Simulation summary

F3 Pd1 (space group P321, No. 150) | r²SCAN | a-axis lattice constant 5.493 Å | c-axis lattice parameter 7.035 Å | theoretical density 4.429 g cm⁻³ | mean nearest-neighbour distance 1.984 Å | shortest nearest-neighbor distance 1.971 Å; vs lab value: a = 5.05, c = 7.08 Å (diffraction)
C4 Cr1 Ta3 (space group P4/mmm, No. 123) | GGA-PBEsol | a-axis lattice constant 3.108 Å | c-axis lattice parameter 8.693 Å
Ac2 Cl1 N1 O1 (space group P3m1, No. 156), iodine atom occupying a chlorine lattice site, 1 in 9 | HSE | a-axis lattice constant 4.221 Å | c-axis lattice parameter 7.707 Å | mean dopant–neighbour distance over the 18 closest atoms 3.810 Å | change in cell volume per atom 1.850 %
Ni2 Si6 Ti1 (space group P$\bar{3}$m1, No. 164) | r²SCAN | a-axis lattice constant 3.698 Å | c-axis lattice parameter 10.70 Å
Mo1 N1 (space group P3m1, No. 156), indium atom occupying a molybdenum lattice site, 1 in 18 | r²SCAN | a-axis lattice constant 2.873 Å | c-axis lattice parameter 2.862 Å | mean dopant–neighbour distance over the 6 closest atoms 2.302 Å | change in cell volume per atom 1.574 %
Cl1 Rb1 (space group R3m, No. 160), sulfur atom occupying a chlorine lattice site (site 2 of 2), 1 in 14 | HSE | a-axis lattice constant 4.633 Å | c-axis lattice parameter 24.00 Å | mean dopant–neighbour distance over the 6 closest atoms 3.381 Å | change in cell volume per atom 0.769 %
Mg1 S2 Zn1 (space group P3m1, No. 156) | HSE | a-axis lattice constant 3.924 Å | c-axis lattice parameter 6.389 Å | theoretical density 2.997 g cm⁻³ | mean nearest-neighbour distance 2.375 Å | shortest nearest-neighbor distance 2.351 Å
Pb2 Se1 Te1 (space group Pmn2$_1$, No. 31), antimony atom occupying a tellurium lattice site, 1 in 8 | GGA-PBEsol | a-axis lattice constant 4.442 Å | b-axis length 12.57 Å | c-axis lattice parameter 4.410 Å | mean dopant–neighbour distance over the 6 closest atoms 3.109 Å | change in cell volume per atom -0.795 %